Relaxed structures from a DFT study of Au on Si's site in Si2ON2 (Cmc21)

They can include metastable forms and reference structures, such as a clean host or a free molecule. Learned potentials proposed many of the starting structures, and made any amorphous part.

A periodic cell (AuN32O16Si31, charge +1, net moment 2 μB), relaxed in HSE06 with forces of up to 0.35 eV/Å left:
80
Lattice="8.8846 -5.5009 0 -8.8846 -5.5009 0 0 -5.5009 -9.712" pbc="T T T"
Si -2.961 -12.845 -9.689
Si -1.553 -10.156 -9.681
Si -2.84 -7.403 -9.693
O 4.463 -12.559 -9.568
Si 7.156 -10.084 -9.574
O -4.538 -12.458 -9.504
O 0.029 -9.863 -9.459
N 2.643 -14.432 -9.005
N 1.938 -11.732 -9
N 2.553 -9.005 -8.994
N 1.683 -6.473 -9.011
O -0.289 -15.034 -8.946
N -1.988 -11.65 -8.926
N 6.9 -11.641 -8.906
N -2.465 -8.901 -8.93
N 6.144 -8.876 -8.92
Si 1.564 -11.885 -7.324
Si -1.572 -11.811 -7.263
Si -5.989 -9.135 -7.319
Si -2.855 -9.069 -7.259
Si 2.848 -9.116 -7.295
Si 1.491 -6.387 -7.283
Si 5.942 -9.027 -7.215
Si -1.625 -6.293 -7.234
O -0.007 -12.183 -7.064
O -4.421 -9.441 -7.038
O 4.394 -9.386 -6.921
O -0.066 -6.636 -6.949
N 2.506 -13.123 -6.576
N -6.929 -10.377 -6.597
N 1.928 -10.37 -6.572
N 2.448 -7.61 -6.556
N -2.511 -13.025 -6.489
N -1.905 -10.291 -6.499
N 6.881 -10.282 -6.501
N -2.531 -7.554 -6.501
Si 1.597 -10.218 -4.9
Si -5.983 -7.494 -4.917
Si 2.885 -7.444 -4.904
Si 1.576 -4.719 -4.915
Si -1.532 -10.134 -4.829
Si -2.86 -7.401 -4.826
Si 6.034 -7.369 -4.814
Si -1.565 -4.641 -4.85
O 0.021 -4.359 -4.656
O 0.051 -9.86 -4.576
O -4.442 -7.134 -4.591
O 4.442 -7.094 -4.606
N 1.95 -11.758 -4.184
N -6.352 -9.003 -4.155
N 2.568 -8.985 -4.16
N -2.425 -8.885 -4.054
N 6.468 -8.866 -4.073
N 1.926 -6.231 -4.147
N -1.971 -6.133 -4.076
N -1.943 -11.619 -4.038
Si 3.03 -9.04 -2.525
Si -7.245 -6.455 -2.537
Si 1.546 -6.373 -2.479
Si 2.915 -3.675 -2.489
Si -2.839 -9.04 -2.394
Si -1.582 -6.309 -2.41
Si 7.351 -6.242 -2.373
Si -2.742 -3.524 -2.408
O 0.076 -11.968 -2.154
O -4.4 -9.456 -2.207
O 4.56 -9.322 -2.179
O -0.016 -6.694 -2.201
N 2.274 -10.467 -1.799
N -6.376 -7.666 -1.731
N 2.471 -7.634 -1.726
N 1.964 -4.882 -1.709
N -1.885 -10.241 -1.577
N -2.541 -7.519 -1.639
N 6.507 -7.531 -1.63
N -1.888 -4.794 -1.647
Au 1.243 -10.13 -0.212
Si 2.901 -7.424 -0.06
Si 2.85 -2 -0.051
Si 1.581 -4.725 -0.035

A periodic cell (AuN32O16Si31, net moment 1 μB), relaxed in HSE06:
80
Lattice="8.8846 -5.5009 0 -8.8846 -5.5009 0 0 -5.5009 -9.712" pbc="T T T"
Si -2.975 -12.847 -9.688
Si -1.557 -10.152 -9.683
Si -2.854 -7.397 -9.692
O 4.451 -12.565 -9.553
Si 7.179 -10.077 -9.552
O -4.544 -12.452 -9.506
O 0.028 -9.872 -9.464
N 2.637 -14.441 -9.004
N 1.935 -11.734 -9.003
N 2.55 -8.995 -9.002
N 1.691 -6.43 -9.026
O -0.313 -15.072 -8.853
N -1.995 -11.649 -8.928
N 6.875 -11.638 -8.9
N -2.464 -8.896 -8.927
N 6.125 -8.878 -8.924
Si 1.568 -11.88 -7.326
Si -1.573 -11.808 -7.266
Si -5.995 -9.131 -7.33
Si -2.858 -9.064 -7.257
Si 2.835 -9.102 -7.305
Si 1.487 -6.364 -7.312
Si 5.932 -9.022 -7.219
Si -1.628 -6.283 -7.237
O -0.008 -12.17 -7.068
O -4.423 -9.429 -7.033
O -0.069 -6.616 -6.95
O 4.383 -9.366 -6.918
N 2.503 -13.122 -6.576
N -6.923 -10.373 -6.592
N 1.927 -10.364 -6.579
N 2.435 -7.596 -6.569
N -2.506 -13.023 -6.491
N -1.913 -10.291 -6.498
N 6.855 -10.283 -6.491
N -2.522 -7.553 -6.496
Si 1.606 -10.221 -4.896
Si -5.993 -7.497 -4.914
Si 2.88 -7.453 -4.911
Si 1.581 -4.727 -4.915
Si -1.53 -10.133 -4.828
Si -2.861 -7.399 -4.823
Si 6.032 -7.359 -4.815
Si -1.57 -4.634 -4.848
O 0.02 -4.369 -4.666
O 0.052 -9.858 -4.596
O -4.444 -7.144 -4.598
O 4.44 -7.082 -4.631
N 1.939 -11.768 -4.198
N -6.345 -9.015 -4.158
N 2.58 -8.987 -4.177
N 6.479 -8.852 -4.072
N 1.922 -6.24 -4.147
N -1.981 -6.125 -4.072
N -1.954 -11.609 -4.033
N -2.414 -8.879 -4.048
Si 2.99 -9.1 -2.51
Si -7.228 -6.416 -2.522
Si 1.555 -6.389 -2.476
Si 2.915 -3.675 -2.484
Si -2.827 -9.049 -2.386
Si -1.586 -6.303 -2.407
Si 7.375 -6.253 -2.37
Si -2.758 -3.509 -2.408
O 0.07 -12.076 -2.196
O -4.39 -9.468 -2.214
O 4.557 -9.284 -2.202
O -0.019 -6.686 -2.204
N 2.226 -10.464 -1.859
N -6.382 -7.683 -1.739
N 2.472 -7.64 -1.728
N 1.971 -4.894 -1.712
N -1.851 -10.239 -1.569
N -2.541 -7.52 -1.636
N 6.494 -7.519 -1.625
N -1.897 -4.785 -1.648
Au 1.204 -10.128 -0.229
Si 2.89 -7.443 -0.065
Si 2.832 -1.975 -0.069
Si 1.587 -4.723 -0.039

A periodic cell (AuN32O16Si31, charge -2, net moment 1 μB), relaxed in HSE06:
80
Lattice="8.8846 -5.5009 0 -8.8846 -5.5009 0 0 -5.5009 -9.712" pbc="T T T"
Si -3.008 -12.877 -9.695
Si -1.568 -10.166 -9.682
Si -2.851 -7.383 -9.699
O 4.495 -12.42 -9.615
Si 7.203 -10.075 -9.555
O -4.557 -12.453 -9.531
O 0.02 -9.897 -9.457
N 1.95 -11.744 -8.994
N 2.58 -9.023 -9.001
N -6.064 -8.913 -8.974
N 6.04 -8.92 -8.955
N 1.701 -6.428 -8.983
N -2.004 -11.673 -8.937
N 6.926 -11.66 -8.908
N -2.489 -8.906 -8.932
O -0.418 -14.998 -8.752
Si -5.934 -9.112 -7.356
Si 1.591 -11.892 -7.322
Si -1.559 -11.828 -7.281
Si 2.825 -9.092 -7.303
Si 1.519 -6.333 -7.344
Si -2.845 -9.066 -7.248
Si 5.915 -9.04 -7.245
Si -1.582 -6.274 -7.246
O 0.005 -12.175 -7.07
O -4.378 -9.426 -6.897
O 4.373 -9.356 -6.885
O -0.039 -6.559 -6.884
N 2.515 -13.118 -6.555
N -6.871 -10.356 -6.579
N 1.927 -10.364 -6.572
N 2.429 -7.593 -6.557
N -2.496 -13.042 -6.508
N -1.883 -10.303 -6.515
N 6.822 -10.299 -6.487
N -2.475 -7.556 -6.5
Si 1.623 -10.224 -4.881
Si -5.996 -7.498 -4.905
Si 2.872 -7.45 -4.913
Si 1.598 -4.721 -4.927
Si -1.569 -4.645 -4.858
Si -1.524 -10.15 -4.838
Si -2.848 -7.411 -4.833
Si 6.027 -7.378 -4.833
O 0.021 -4.377 -4.685
O 0.053 -9.875 -4.6
O -4.43 -7.159 -4.604
O 4.443 -7.085 -4.649
N 1.952 -11.77 -4.201
N 2.578 -8.97 -4.178
N -1.977 -11.619 -4.053
N -6.364 -9.001 -4.135
N -2.408 -8.893 -4.058
N 6.473 -8.867 -4.077
N 1.937 -6.225 -4.135
N -1.973 -6.137 -4.069
Si 2.942 -9.103 -2.488
Si -7.258 -6.382 -2.513
Si 1.589 -6.382 -2.457
Si 2.885 -3.636 -2.459
Si -2.838 -9.068 -2.393
Si -1.573 -6.319 -2.404
Si 7.365 -6.278 -2.386
Si -2.788 -3.531 -2.412
O 0.035 -12.179 -2.307
O -4.411 -9.441 -2.235
O 4.532 -9.332 -2.232
O -0.001 -6.678 -2.21
N 2.099 -10.412 -1.919
N -6.404 -7.653 -1.719
N 2.532 -7.601 -1.724
N 1.956 -4.873 -1.699
N -1.895 -10.275 -1.584
N -2.528 -7.541 -1.641
N 6.486 -7.548 -1.637
N -1.908 -4.802 -1.649
Au 1.044 -10.057 -0.273
Si 2.95 -7.468 -0.025
Si 1.603 -4.732 -0.015
Si 2.773 -1.939 -0.025

A periodic cell (AuN32O16Si31, charge -3), relaxed in HSE06 with forces of up to 0.13 eV/Å left:
80
Lattice="8.8846 -5.5009 0 -8.8846 -5.5009 0 0 -5.5009 -9.712" pbc="T T T"
Si -1.574 -10.182 -9.705
Si 2.804 -7.392 -9.709
O -4.486 -12.508 -9.551
O 4.509 -12.419 -9.574
Si 7.4 -10.112 -9.585
O 0.01 -9.882 -9.478
N -1.962 -11.7 -8.965
N 1.965 -11.701 -8.986
N 6.993 -11.709 -8.955
N 2.578 -8.995 -9
N 6.169 -8.958 -9.014
N -6.106 -8.888 -8.977
N -2.504 -8.933 -8.96
N 1.825 -6.354 -8.944
O -0.431 -15.186 -8.355
Si -5.947 -9.087 -7.359
Si -1.544 -11.843 -7.302
Si 1.614 -11.85 -7.313
Si -2.842 -9.068 -7.272
Si 2.855 -9.056 -7.307
Si 5.986 -9.077 -7.307
Si -1.514 -6.274 -7.289
Si 1.563 -6.307 -7.347
O 0.028 -12.132 -7.07
O 4.419 -9.33 -6.976
O -4.382 -9.391 -6.92
O 0.01 -6.598 -6.867
N 1.964 -10.33 -6.554
N -2.452 -13.083 -6.533
N 2.516 -13.085 -6.543
N 6.784 -10.361 -6.477
N -6.854 -10.327 -6.55
N -1.907 -10.329 -6.54
N -2.432 -7.57 -6.53
N 2.465 -7.573 -6.534
Si -1.536 -10.177 -4.863
Si 1.624 -10.181 -4.866
Si -6.004 -7.446 -4.888
Si -2.839 -7.434 -4.87
Si 2.885 -7.417 -4.9
Si 6.038 -7.417 -4.866
Si -1.588 -4.68 -4.869
Si 1.592 -4.682 -4.916
O 4.466 -7.077 -4.662
O 0 -4.376 -4.687
O 0.037 -9.863 -4.645
O -4.419 -7.147 -4.634
N 1.973 -11.708 -4.152
N 2.561 -8.921 -4.157
N -1.95 -11.668 -4.099
N -6.406 -8.938 -4.118
N -2.443 -8.931 -4.093
N 6.42 -8.917 -4.091
N -1.952 -6.179 -4.084
N 1.969 -6.175 -4.121
Si 2.863 -9.073 -2.453
Si -7.316 -6.295 -2.458
Si -2.849 -9.104 -2.413
Si -1.557 -6.341 -2.422
Si 1.614 -6.324 -2.447
Si 7.325 -6.312 -2.411
Si -2.86 -3.577 -2.425
Si 2.859 -3.55 -2.445
O -0.002 -12.216 -2.293
O -4.444 -9.376 -2.249
O 4.456 -9.404 -2.224
O 0.025 -6.634 -2.216
N 1.838 -10.254 -1.907
N -6.399 -7.558 -1.702
N -2.481 -7.579 -1.675
N 6.429 -7.589 -1.672
N 2.574 -7.528 -1.717
N -1.942 -4.831 -1.668
N 1.946 -4.807 -1.694
N -1.98 -10.345 -1.628
Au 0.822 -9.802 -0.198
Si -2.944 -7.428 -0.015
Si 2.956 -7.439 -0.01
Si 1.604 -4.692 -0.01
Si -2.842 -1.891 -0.004

A periodic cell (AuN32O16Si31, charge -4, net moment 1 μB), relaxed in HSE06 with forces of up to 0.30 eV/Å left:
80
Lattice="8.8846 -5.5009 0 -8.8846 -5.5009 0 0 -5.5009 -9.712" pbc="T T T"
Si 2.92 -12.94 -9.697
Si 1.62 -10.163 -9.691
Si 2.844 -7.378 -9.699
O -4.435 -12.546 -9.603
Au 0.649 -15.161 -9.543
O 4.508 -12.552 -9.55
O 0.015 -9.884 -9.525
N 6.142 -9.088 -9.169
N -1.889 -11.803 -9.05
N -2.505 -9.014 -9.003
N 2.589 -8.963 -8.965
N -1.873 -6.263 -8.997
N 2.593 -14.373 -8.942
N 2.015 -11.661 -8.948
N 1.907 -6.293 -8.919
O -0.934 -13.85 -7.661
Si -1.389 -12.2 -7.382
Si 6.304 -9.003 -7.394
Si 1.706 -11.784 -7.263
Si -2.834 -9.208 -7.31
Si -5.994 -9.102 -7.332
Si 3.064 -9.063 -7.29
Si -1.529 -6.385 -7.311
Si 1.616 -6.359 -7.322
O 4.619 -9.368 -7.105
O -4.418 -9.433 -7.016
O 0.032 -6.685 -6.963
O 0.141 -11.794 -6.938
N -1.919 -10.45 -6.625
N -2.453 -7.662 -6.583
N 2.529 -13.095 -6.516
N -2.714 -12.981 -6.521
N 6.89 -10.432 -6.536
N -6.908 -10.339 -6.523
N 2.184 -10.317 -6.492
N 2.571 -7.58 -6.5
Si -1.528 -10.28 -4.988
Si 1.644 -10.188 -4.863
Si -6.006 -7.452 -4.859
Si -2.834 -7.513 -4.919
Si 5.95 -7.453 -4.879
Si -1.604 -4.73 -4.903
Si 1.555 -4.688 -4.885
Si 2.874 -7.431 -4.833
O 0.041 -9.909 -4.716
O -4.406 -7.202 -4.632
O -0.029 -4.389 -4.629
O 4.421 -7.097 -4.446
N -1.921 -11.758 -4.159
N -2.448 -9.024 -4.18
N 1.992 -11.704 -4.109
N 6.345 -8.995 -4.131
N -6.436 -8.941 -4.1
N 2.494 -8.917 -4.086
N -1.936 -6.252 -4.141
N 1.932 -6.18 -4.098
Si -2.865 -9.166 -2.516
Si -1.572 -6.386 -2.47
Si 7.32 -6.413 -2.495
Si -2.914 -3.646 -2.454
Si 2.787 -9.111 -2.384
Si -7.329 -6.289 -2.413
Si 1.595 -6.326 -2.42
Si 2.847 -3.558 -2.434
O -0.007 -12.272 -2.277
O -4.456 -9.417 -2.302
O 4.398 -9.438 -2.188
O 0.01 -6.649 -2.212
N -2.003 -10.434 -1.76
N 1.758 -10.267 -1.802
N -2.484 -7.652 -1.772
N 6.409 -7.655 -1.71
N -6.396 -7.564 -1.683
N 2.525 -7.543 -1.673
N -1.974 -4.89 -1.706
N 1.952 -4.814 -1.67
Si -2.897 -7.508 -0.09
Si 7.314 -4.702 -0.084
Si -1.564 -4.77 -0.018
Si -2.83 -1.977 -0.029

A periodic cell (AuN32O16Si31, charge -5), relaxed in HSE06 with forces of up to 0.28 eV/Å left:
80
Lattice="8.8846 -5.5009 0 -8.8846 -5.5009 0 0 -5.5009 -9.712" pbc="T T T"
Si 1.63 -10.203 -9.708
Au 0.672 -15.259 -9.568
O 4.489 -12.551 -9.596
O -4.445 -12.543 -9.625
O 0.031 -9.883 -9.53
N 6.159 -9.043 -9.12
N 2.652 -14.432 -8.975
N -1.914 -11.767 -9.021
N 1.993 -11.711 -8.972
N 6.96 -11.728 -8.974
N -2.496 -8.985 -8.989
N 2.619 -9.016 -8.988
N 1.902 -6.369 -8.931
O -1.026 -13.758 -7.439
Si -6 -9.131 -7.363
Si -1.457 -12.136 -7.321
Si 1.669 -11.809 -7.287
Si -2.841 -9.169 -7.298
Si 3.055 -9.09 -7.299
Si 6.271 -8.943 -7.343
Si 1.601 -6.384 -7.343
Si -1.545 -6.345 -7.31
O 4.602 -9.393 -7.077
O 0.11 -11.717 -6.969
O -4.419 -9.411 -6.994
O 0.014 -6.674 -6.956
N -1.925 -10.396 -6.592
N -2.458 -7.629 -6.568
N 2.483 -13.134 -6.546
N -2.887 -12.87 -6.522
N -6.886 -10.379 -6.536
N 2.183 -10.352 -6.512
N 6.869 -10.407 -6.515
N 2.554 -7.609 -6.511
Si -1.522 -10.237 -4.96
Si 1.655 -10.225 -4.879
Si -6.024 -7.496 -4.898
Si -2.843 -7.485 -4.909
Si 5.922 -7.4 -4.869
Si -1.598 -4.705 -4.9
Si 1.561 -4.729 -4.905
Si 2.874 -7.46 -4.847
O 0.057 -9.898 -4.705
O -4.429 -7.213 -4.657
O -0.014 -4.406 -4.632
O 4.395 -7.093 -4.38
N 1.954 -11.768 -4.167
N -2.428 -8.979 -4.152
N -1.935 -11.713 -4.143
N -6.416 -8.992 -4.126
N 2.537 -8.961 -4.125
N 6.392 -8.941 -4.134
N -1.968 -6.216 -4.12
N 1.905 -6.226 -4.118
Si -2.852 -9.149 -2.488
Si -1.578 -6.37 -2.456
Si 7.337 -6.363 -2.473
Si -2.852 -3.601 -2.455
Si 2.855 -3.604 -2.456
Si 2.852 -9.149 -2.424
Si 1.591 -6.372 -2.436
Si -7.29 -6.325 -2.449
O 0.01 -12.244 -2.306
O -4.445 -9.429 -2.313
O 4.47 -9.392 -2.212
O 0.002 -6.661 -2.225
N 1.944 -10.36 -1.861
N -2.495 -7.625 -1.752
N -2.005 -10.405 -1.724
N -6.406 -7.628 -1.705
N 2.524 -7.587 -1.705
N 6.453 -7.624 -1.692
N -1.94 -4.863 -1.697
N 1.963 -4.86 -1.688
Si -2.896 -7.489 -0.063
Si 2.908 -7.491 -0.012
Si -1.558 -4.749 0
Si 7.38 -4.641 -0.029
Si -2.835 -1.944 -0.021
Si 2.847 -1.921 -0.01

A periodic cell (AuN32O16Si31, charge +3), relaxed in HSE06 with forces of up to 0.43 eV/Å left:
80
Lattice="8.8846 -5.5009 0 -8.8846 -5.5009 0 0 -5.5009 -9.712" pbc="T T T"
Si -2.963 -12.937 -9.709
Si -1.565 -10.257 -9.656
Si -2.735 -7.441 -9.709
O -0.717 -14.621 -9.629
O -4.541 -12.464 -9.586
O 4.643 -12.349 -9.579
Au 1.127 -14.701 -9.483
O 0.009 -9.956 -9.385
N -6.917 -11.749 -9.139
N 1.961 -11.797 -9.01
N 7.046 -11.66 -8.991
N 2.519 -9.051 -8.972
N -5.867 -8.842 -8.975
N -2.014 -11.751 -8.913
N -2.455 -8.954 -8.939
N 5.877 -8.988 -8.928
Si -1.604 -11.899 -7.251
Si 1.532 -11.876 -7.305
Si 2.814 -9.151 -7.269
Si -5.79 -8.98 -7.285
Si -1.537 -6.279 -7.318
Si 1.626 -6.227 -7.281
Si -2.742 -9.078 -7.248
Si 5.846 -9.107 -7.22
O 0.08 -6.527 -7.179
O -0.026 -12.302 -7.09
O 4.32 -9.474 -6.795
O -4.291 -9.339 -6.838
N 2.551 -7.516 -6.657
N -6.805 -10.246 -6.631
N 2.545 -13.02 -6.522
N -1.859 -10.359 -6.519
N 1.807 -10.331 -6.536
N 6.895 -10.311 -6.55
N -2.341 -7.566 -6.527
N 6.248 -7.578 -6.475
Si 2.769 -7.397 -4.984
Si 1.602 -4.607 -4.964
Si -5.927 -7.38 -4.87
Si -2.801 -7.414 -4.874
Si -1.529 -4.71 -4.893
Si -1.595 -10.198 -4.839
Si 1.512 -10.175 -4.837
Si 6.031 -7.506 -4.784
O 0.04 -4.331 -4.776
O -4.373 -7.055 -4.636
O -0.033 -9.921 -4.495
N -6.404 -8.887 -4.153
N 2.436 -8.885 -4.184
O 4.348 -7.43 -4.241
N 1.959 -6.129 -4.196
N -2.031 -11.698 -4.084
N 6.509 -8.974 -4.073
N -2.514 -8.941 -4.117
N -1.861 -6.204 -4.095
N 2.008 -11.644 -4.032
Si 3.508 -8.484 -2.921
Si -2.956 -9.068 -2.469
Si -7.431 -6.588 -2.523
Si 1.579 -6.363 -2.501
Si 2.804 -3.666 -2.51
Si -1.516 -6.429 -2.419
Si 7.2 -6.297 -2.412
Si -2.676 -3.678 -2.404
O -4.307 -3.96 -2.282
O -0.049 -11.87 -2.16
O -4.531 -9.346 -2.21
O 0.061 -6.829 -2.216
N 2.724 -7.489 -1.789
N -2.238 -10.392 -1.668
N -6.522 -7.696 -1.692
N 6.528 -7.669 -1.658
N -2.535 -7.601 -1.666
N 1.868 -4.858 -1.723
N -1.835 -4.921 -1.631
N -7.167 -5.453 -0.3
Si 3.137 -7.344 -0.069
Si 2.942 -2.163 -0.107
Si 1.541 -4.782 -0.032
Si 6.92 -4.612 -0.006

A periodic cell (AuN32O16Si31, charge -1, net moment 2 μB), relaxed in HSE06:
80
Lattice="8.8846 -5.5009 0 -8.8846 -5.5009 0 0 -5.5009 -9.712" pbc="T T T"
Si -2.992 -12.855 -9.697
Si -1.553 -10.158 -9.686
Si -2.842 -7.388 -9.695
O 4.475 -12.522 -9.561
Si 7.163 -10.055 -9.564
O -4.544 -12.424 -9.54
O 0.033 -9.885 -9.46
N 1.952 -11.737 -9
N 2.569 -8.994 -9.001
N -6.158 -8.941 -8.983
N 1.739 -6.398 -8.984
O -0.4 -14.977 -8.853
N -1.992 -11.66 -8.937
N 6.898 -11.635 -8.909
N -2.46 -8.897 -8.931
N 6.04 -8.895 -8.944
Si 1.583 -11.881 -7.325
Si -1.561 -11.816 -7.278
Si -5.96 -9.124 -7.327
Si -2.839 -9.059 -7.256
Si 2.83 -9.087 -7.302
Si 1.511 -6.339 -7.32
Si 5.914 -9.023 -7.234
Si -1.604 -6.268 -7.247
O 0.004 -12.174 -7.072
O -4.391 -9.422 -6.975
O 4.373 -9.355 -6.883
O -0.051 -6.574 -6.927
N 2.52 -13.114 -6.571
N -6.895 -10.356 -6.572
N 1.923 -10.357 -6.581
N 2.432 -7.587 -6.558
N -2.501 -13.026 -6.504
N -1.89 -10.293 -6.51
N 6.841 -10.28 -6.495
N -2.494 -7.546 -6.502
Si 1.615 -10.215 -4.891
Si -5.996 -7.489 -4.91
Si 2.881 -7.444 -4.911
Si 1.589 -4.718 -4.909
Si -1.57 -4.632 -4.857
Si -1.523 -10.135 -4.835
Si -2.855 -7.398 -4.833
Si 6.032 -7.361 -4.827
O 0.02 -4.369 -4.673
O 0.054 -9.851 -4.599
O -4.437 -7.142 -4.605
O 4.446 -7.072 -4.642
N 1.933 -11.768 -4.211
N 2.586 -8.972 -4.186
N -6.355 -8.998 -4.145
N -2.415 -8.881 -4.061
N 6.478 -8.852 -4.077
N 1.935 -6.226 -4.136
N -1.976 -6.125 -4.074
N -1.96 -11.608 -4.048
Si 2.968 -9.105 -2.509
Si -7.244 -6.383 -2.522
Si 1.576 -6.381 -2.462
Si 2.896 -3.642 -2.469
Si -2.836 -9.05 -2.397
Si -1.575 -6.305 -2.409
Si 7.368 -6.257 -2.379
Si -2.77 -3.514 -2.413
O 0.051 -12.111 -2.243
O -4.405 -9.44 -2.228
O 4.549 -9.296 -2.221
O -0.007 -6.676 -2.209
N 2.172 -10.433 -1.906
N -6.402 -7.658 -1.728
N 2.504 -7.62 -1.724
N 1.969 -4.878 -1.703
N -1.896 -4.787 -1.652
N -1.89 -10.252 -1.584
N -2.529 -7.525 -1.644
N 6.49 -7.527 -1.632
Au 1.159 -10.057 -0.226
Si 2.919 -7.457 -0.049
Si 1.605 -4.72 -0.026
Si 2.811 -1.939 -0.049

A periodic cell (AuN32O16Si31, charge +1), relaxed in HSE06 with forces of up to 0.15 eV/Å left:
80
Lattice="8.8846 -5.5009 0 -8.8846 -5.5009 0 0 -5.5009 -9.712" pbc="T T T"
Si -2.949 -12.839 -9.696
Si -1.553 -10.149 -9.689
Si -2.847 -7.401 -9.693
Si 7.172 -10.067 -9.579
O 4.439 -12.628 -9.527
O -4.521 -12.446 -9.509
O 0.031 -9.868 -9.471
N 1.942 -11.731 -8.99
N -6.249 -8.981 -8.985
N 2.517 -8.956 -8.99
N 1.754 -6.375 -9.047
O -0.289 -15.011 -8.917
N -1.981 -11.643 -8.929
N 6.877 -11.622 -8.913
N -2.447 -8.89 -8.925
N 6.146 -8.868 -8.928
Si 1.564 -11.877 -7.311
Si -1.571 -11.805 -7.265
Si -5.988 -9.14 -7.278
Si -2.842 -9.06 -7.259
Si 2.841 -9.102 -7.291
Si 1.502 -6.368 -7.288
Si 5.943 -9.018 -7.222
Si -1.632 -6.281 -7.246
O -0.006 -12.176 -7.064
O -4.416 -9.432 -7.053
O -0.061 -6.627 -7.014
O 4.391 -9.378 -6.942
N 2.504 -13.124 -6.568
N -6.928 -10.378 -6.576
N 1.929 -10.361 -6.571
N 2.447 -7.594 -6.559
N -2.511 -13.018 -6.494
N -1.906 -10.287 -6.497
N 6.881 -10.274 -6.502
N -2.523 -7.545 -6.501
Si 1.597 -10.221 -4.889
Si -5.987 -7.496 -4.902
Si 2.886 -7.454 -4.894
Si 1.576 -4.731 -4.89
Si -1.53 -10.131 -4.827
Si -2.86 -7.394 -4.826
Si 6.033 -7.358 -4.816
Si -1.569 -4.629 -4.848
O 0.021 -4.363 -4.653
O 0.05 -9.853 -4.584
O -4.443 -7.133 -4.595
O 4.441 -7.08 -4.619
N 1.93 -11.771 -4.19
N -6.334 -9.021 -4.155
N 2.578 -8.993 -4.166
N -2.422 -8.878 -4.058
N 6.468 -8.854 -4.074
N 1.92 -6.248 -4.132
N -1.975 -6.124 -4.079
N -1.945 -11.612 -4.037
Si 2.99 -9.119 -2.507
Si -7.24 -6.447 -2.522
Si 1.54 -6.401 -2.464
Si 2.93 -3.697 -2.486
Si -2.823 -9.043 -2.397
Si -1.591 -6.295 -2.413
Si 7.371 -6.253 -2.373
Si -2.764 -3.507 -2.409
O 0.068 -12.077 -2.16
O -4.38 -9.477 -2.201
O 4.549 -9.279 -2.183
O -0.028 -6.68 -2.191
N 2.241 -10.5 -1.842
N -6.377 -7.702 -1.744
N 2.42 -7.687 -1.696
N 1.993 -4.915 -1.701
N -1.901 -4.78 -1.651
N -1.843 -10.233 -1.584
N -2.54 -7.516 -1.645
N 6.48 -7.512 -1.629
Au 1.255 -10.144 -0.185
Si 2.877 -7.443 -0.058
Si 2.879 -1.98 -0.097
Si 1.582 -4.722 -0.039

A periodic cell (AuN32O16Si31, charge +3), relaxed in DD-RSH-CAM with forces of up to 0.50 eV/Å left:
80
Lattice="8.8846 -5.5009 0 -8.8846 -5.5009 0 0 -5.5009 -9.712" pbc="T T T"
O -0.708 -14.698 -9.703
Si -1.56 -10.267 -9.658
Si -2.724 -7.455 -9.709
O -4.543 -12.517 -9.631
O 4.647 -12.423 -9.619
Au 1.112 -14.696 -9.426
O 0.015 -10.012 -9.417
N -6.902 -11.74 -9.089
N 1.997 -11.781 -9.002
N 7.01 -11.66 -8.974
N 2.49 -9.029 -8.967
N -5.898 -8.832 -8.952
N -2.035 -11.747 -8.906
N -2.42 -8.954 -8.93
N 5.905 -8.98 -8.916
Si -1.602 -11.89 -7.252
Si 1.544 -11.868 -7.309
Si 2.808 -9.133 -7.272
Si -5.789 -8.978 -7.276
Si -1.548 -6.27 -7.31
Si 1.614 -6.22 -7.251
Si -2.734 -9.069 -7.246
Si 5.849 -9.097 -7.218
O 0.067 -6.46 -7.188
O -0.019 -12.25 -7.123
O -4.284 -9.292 -6.867
O 4.317 -9.408 -6.825
N -6.78 -10.254 -6.603
N 2.512 -7.521 -6.632
N 2.525 -13.032 -6.517
N -1.881 -10.363 -6.512
N 1.839 -10.334 -6.534
N 6.866 -10.315 -6.535
N -2.32 -7.569 -6.513
N 6.275 -7.581 -6.465
Si 2.77 -7.407 -4.971
Si -5.93 -7.398 -4.881
Si -2.8 -7.426 -4.869
Si -1.539 -4.717 -4.888
Si 1.599 -4.62 -4.949
Si -1.591 -10.204 -4.839
Si 1.521 -10.181 -4.844
Si 6.039 -7.506 -4.782
O 0.034 -4.398 -4.793
O -4.379 -7.12 -4.661
O -0.025 -9.961 -4.536
O 4.347 -7.456 -4.255
N 2.434 -8.894 -4.176
N 1.984 -6.13 -4.18
N -2.042 -11.695 -4.076
N 2.009 -11.662 -4.058
N 6.534 -8.963 -4.065
N -6.445 -8.878 -4.133
N -2.485 -8.94 -4.105
N -1.897 -6.198 -4.082
Si 3.509 -8.474 -2.924
Si -7.471 -6.651 -2.593
Si -2.949 -9.063 -2.466
Si 1.588 -6.356 -2.494
Si 2.806 -3.653 -2.5
Si -1.518 -6.42 -2.415
Si 7.198 -6.288 -2.41
Si -2.658 -3.662 -2.401
O 4.603 -9.398 -2.294
O -0.047 -11.827 -2.202
O -4.53 -9.259 -2.242
O 0.062 -6.765 -2.238
N 2.709 -7.499 -1.785
N -2.287 -10.41 -1.662
N -6.569 -7.691 -1.686
N -2.504 -7.61 -1.656
N 1.907 -4.864 -1.712
N 6.573 -7.669 -1.648
N -1.854 -4.922 -1.625
N -7.143 -5.438 -0.221
Si 3.134 -7.357 -0.068
Si 2.921 -2.152 -0.11
Si -2.962 -7.443 0.001
Si 1.553 -4.784 -0.029
Si 6.907 -4.624 -0.009
